Simulation summary

Task: estimate the PBE0 result for triclinic Mg4Si3GeN8 (P1, No. 1) (ε_[010] = -1.2%, uniaxial).
Answer: calculated min. direct gap 6.303 eV

Q: What does PET-OMat-S (machine-learned potential) give for hexagonal Sc2AsSe (P63/mmc, No. 194) (remark: without LO-TO splitting)?
A: The highest Γ-point phonon frequency is 264 cm-1.

Experimentally, NbS2 (3-layer polytype, R3m) has a highest zone-centre phonon of 450 cm⁻¹ (Raman spectroscopy).
Task: estimate the r2SCAN+D3(BJ) result for hexagonal niobium disulfide (P63/mmc, No. 194) (remark: without LO-TO splitting).
Answer: highest Γ-point phonon frequency 415 cm-1

Q: What does DFT (PBEsol) give for rhombohedral YCd2AsO6 (R3, No. 146)?
A: The bulk modulus is 158 GPa.

Q: What does r2SCAN meta-GGA give for monoclinic ordered In0.5Al0.5S (C2/c, No. 15)?
A: The Voigt–Reuss–Hill shear modulus is 10.04 GPa, the Hill-averaged Young's modulus is 26.18 GPa, the polycrystalline Poisson's ratio ν (Hill average) is 0.303, the polycrystalline P-wave velocity is 3.209 km/s and the S-wave velocity of the polycrystalline material is 1.706 km/s.

Q: What does HSE06+D3 give for AlBiCl6 (P312)?
A: The softest optical mode frequency at q = 0 (negative if unstable) is 24.59 cm-1.

Q: What does r2SCAN meta-GGA give for Ga4SiGe3O14 (R-3m)?
A: The density is 6.039 g/cm3, the average nearest-neighbor distance is 1.869 Å, the lattice constant a is 6.726 Å, the c-axis lattice parameter is 15.77 Å and the average distance from Ga to its 2 nearest neighbors is 2.031 Å.

Task: estimate the DFT (PBEsol) result for hexagonal HfZrCSb (P-6m2, No. 187).
Answer: electronic density of states near the Fermi level (within about 0.2 eV) 0.473 states/eV per atom, Voigt–Reuss–Hill shear modulus 66.64 GPa, Hill-averaged Young's modulus 174.1 GPa, elastic constant C11 200.4 GPa, elastic constant C12 122.7 GPa and elastic constant C13 113.3 GPa